First-principles data

With rVV10, we obtain for monoclinic PtSe$_2$O$_5$ in C2/c a mean interatomic distance between platinum and its 4 nearest neighbouring atoms of 2.056 Å. Calculations on a sheet of 4H-SnS2 in P63mc (3 layers) with HSE06@PBE yield an ionization energy of 7.21 eV. Experiment gives SnS2 (P-3m1) an ionisation energy of 6.44 eV (single crystal, 300 K, slight surface contamination, possible band bending, XPS). With HSE06@PBE, we obtain for a sheet of Zn3CdCl8 in R-3m (1 layer) a conduction band minimum below the vacuum level of 3.01 eV. Calculations on 2H ε-gallium monoselenide with HSE06@PBE yield a calculated band gap of 1.53 eV. When GaSe (P-6m2) is measured, the band gap is 2.0 eV (300 K). With revPBE+D3(BJ), we obtain for neutral Sb on the Te site (site 9 of 9) in triclinic BiSb$_5$Te$_9$ in P1 (30-atom simulation cell, with respect to the elemental phases) (remark: doubtful: it includes the strain energy of another functional's geometry) an E$_f$ of 0.82 eV. Calculations on trigonal Cu$_6$SeS$_5$ in P3m1 with PW91 yield a DOS within ~0.4 eV of E$_F$ of 0.348 states/eV per atom. With r2SCAN+SOC, we obtain for hexagonal ZrS (zirconium monosulfide) in P6$_3$/mmc a calculated band gap of 0.00 eV. Experimentally, ZrS (NaCl type, Fm-3m) has a band gap of 0 eV (a metal, no gap). With r2SCAN+D3(BJ), we obtain for P on the Se site in 1T-platinum(IV) selenide (5.56% P-doped) (remark: doubtful: the average over energy may be far from the value at the Fermi level itself, and can even change the other way) a DOS within ~0.4 eV of E$_F$ of 0.198 states/eV per atom. With PBEsol, we obtain for a (11$\bar{2}$0)-oriented hexagonal ZrMoN$_2$ surface in P$\bar{6}$m2 (8.9 Å thin film) an average nearest-neighbor distance of 2.100 Å, a vertical distance between the film's topmost and bottommost nuclei of 7.587 Å and a shortest interatomic distance of 2.022 Å. Calculations on cubic Mg$_2$CuAuF$_6$ in Fm$\bar{3}$m with vdW-DF-cx yield a DOS within ~0.4 eV of E$_F$ of 1.190 states/eV per atom. Calculations on the (110) surface of CoPtAl2 in P4/mmm (6.4 Å film) with PBE yield a DOS within ~0.2 eV of E$_F$ of 0.474 states/eV per atom, a spin polarization near the Fermi level of -4.31 % and a largest single-site spin moment (m$_{max}$) of 0.332 μB. Calculations on a (001)-oriented tetragonal BaNiS$_2$ surface in P4/nmm (8.8 Å thin film) with LDA yield an electron work function of 4.10 eV. With PET-MAD-S 1.6 (machine-learned potential), we obtain for trigonal Sc$_2$VN$_3$ in P$\bar{3}$m1 a ΔH$_f$ of -1.88 eV per atom. With HSE06@PBE, we obtain for a (110)-oriented slab of CdTe (cadmium(II) telluride) (~14 Å thick, outermost Te replaced by S) a calculated band gap of 1.54 eV. With PBEsol, we obtain for a neutral Cu-site vacancy in tetragonal RuCuAl$_4$ in I422 (24-atom simulation cell, with respect to the elemental phases) an E$_f$ of 1.17 eV. Calculations on the (11-20) surface of SrMg2N2 in P-3m1 (3.6 Å film) with PBE yield an average nearest-neighbor distance of 2.111 Å, a vertical distance between the film's topmost and bottommost nuclei of 1.716 Å and a shortest interatomic distance of 2.012 Å. Calculations on monoclinic GaAlInB$_5$N$_8$ in Pm with LDA (remark: doubtful: it includes the strain energy of another functional's geometry) yield a ΔH$_f$ of -0.85 eV per atom. With LDA, we obtain for a (11$\bar{2}$0)-oriented surface of rhombohedral KBiS$_2$ (potassium bismuth disulfide) in R$\bar{3}$m (8.2 Å thin film) an ionization energy of 4.64 eV. With PBE, we obtain for orthorhombic ordered Hf$_{0.5}$Zr$_{0.5}$B$_2$ in Immm a DOS within ~0.4 eV of E$_F$ of 0.096 states/eV per atom, a ħω_p (directional average) of 4.451 eV, a bulk resistivity × MFP, directional mean of 23.39 10⁻¹⁶ Ω m² and a ΔH$_{mix}$ relative to HfB$_2$ (P6/mmm) and ZrB$_2$ (P6/mmm) of -0.568 meV/atom. Calculations on the (11-20) surface of Al2AsSb in R3m (8.5 Å film) with PBEsol+D3(BJ) (remark: doubtful: it includes the strain energy of another functional's geometry) yield a surface formation energy of 0.87 J/m2. Calculations on a (001)-oriented surface of cubic Ni (nickel) in Fm$\bar{3}$m (6.9 Å thin film) with PBE yield an electron work function of 4.91 eV. Experimentally, it has a work function of 5.22 eV ((001) face). With PBE, we obtain for the (001) surface of FeSi-type RuSi in P213 (7.1 Å film) a surface formation energy of 2.13 J/m2. With HSE06@PBE, we obtain for a (100)-oriented tetragonal LaSi$_2$TaO$_8$ surface in I$\bar{4}$m2 (10.3 Å thin film) a conduction band minimum below the vacuum level of 3.22 eV. With r2SCAN, we obtain for a (001)-oriented surface of tetragonal Ba$_2$TiO$_4$ (dibarium titanate) in I4/mmm (20.2 Å thin film) (remark: doubtful: it includes the strain energy of another functional's geometry) a surface formation energy of 0.43 J/m2. With HSE03, we obtain for a (110)-oriented surface of orthorhombic TlPbI$_3$ (thallium lead triiodide) in Cmcm (4.4 Å thin film) a conduction band minimum below the vacuum level of 4.35 eV. With PBEsol, we obtain for a (100)-oriented orthorhombic BaFe$_2$OS$_2$ surface in Pmmn (7.7 Å thin film) an electron work function of 3.60 eV. Calculations on a (100)-oriented tetragonal HfCoNiSi$_2$ surface in I$\bar{4}$m2 (5.6 Å thin film) with RPBE yield a DOS within ~0.2 eV of E$_F$ of 0.982 states/eV per atom. With PBE+D3(BJ), we obtain for triclinic In$_3$Al$_6$CN$_8$ in P1 (closely spaced impurity pair) (remark: doubtful: it includes the strain energy of another functional's geometry) an energy change ΔE on forming the pair from isolated defects of -0.871 eV. Calculations on monoclinic Ga$_3$Al$_3$As$_5$P in Cm with r2SCAN (remark: doubtful: it includes the strain energy of another functional's geometry) yield a ΔH$_f$ of -0.55 eV per atom. With r2SCAN, we obtain for cubic Sr$_2$CaMoO$_6$ in Fm$\bar{3}$m (remark: doubtful) a hole effective mass m$_h$* harmonically averaged over directions of 1.590 mₑ. With r2SCAN+rVV10, we obtain for the (100) surface of ThSb2 in P4/nmm (4.4 Å film) a DOS within ~0.2 eV of E$_F$ of 0.432 states/eV per atom. With PBE+D3(BJ), we obtain for monoclinic SnGeBi$_4$Se$_8$ in Cm a ΔH$_f$ of -0.37 eV per atom.